Calculated properties

We ran HSE06 on Ni2Y3O6 [I4/mmm] and found that its theoretical band gap is 0.00 eV.

When NbLaBa2O6 [C2/m] (+2% uniaxial deformation along [100]) is calculated with AM05, the volume is 16.1 Å³/atom. Experimentally, unstrained NbLaBa2O6 (C2/m) has a volume of 15.61 Å³/atom (300 K, diffraction).

We ran r2SCAN+rVV10 on Ni2Te [Cmcm] (under biaxial strain of +1.5% in the (010) plane, other dimensions fixed) and found that its mean distance to the nearest neighbour is 2.460 Å, its shortest distance from Te to its first shell of neighbours is 2.460 Å and its longest distance from Te to its first shell of neighbours is 2.481 Å.

We ran MS-PBEl on Zr2VFe3 [R-3m] (at 16 GPa) (remark: doubtful) and found that its net magnetic moment is 0.23 μB/atom.